DFT results

Zr2TiSnS8 (zirconium titanium tin sulfide) (C2/m), biaxial ε_∥ = +2.4%, (100) plane by PET-MAD-S 1.6 (machine-learned potential) → volume 23.5 Å³ per atom
MnP-type nickel monosilicide (Pnma), biaxial ε_∥ = +2%, (001) plane by PET-MAD-S 1.6 (machine-learned potential) → volume 12.1 Å³ per atom [expt.: unstrained NiSi (Pnma): volume 12.09 Å³/atom (diffraction)]
Fe2WMoO8 (iron tungsten molybdenum oxide) (P2), biaxial ε_∥ = -0.8%, (010) plane by DFT-PBE → volume 11.0 Å³ per atom
ScGe2NbO6 (Amm2), biaxial ε_∥ = -2%, (001) plane by DFT-PBE → volume 13.8 Å³ per atom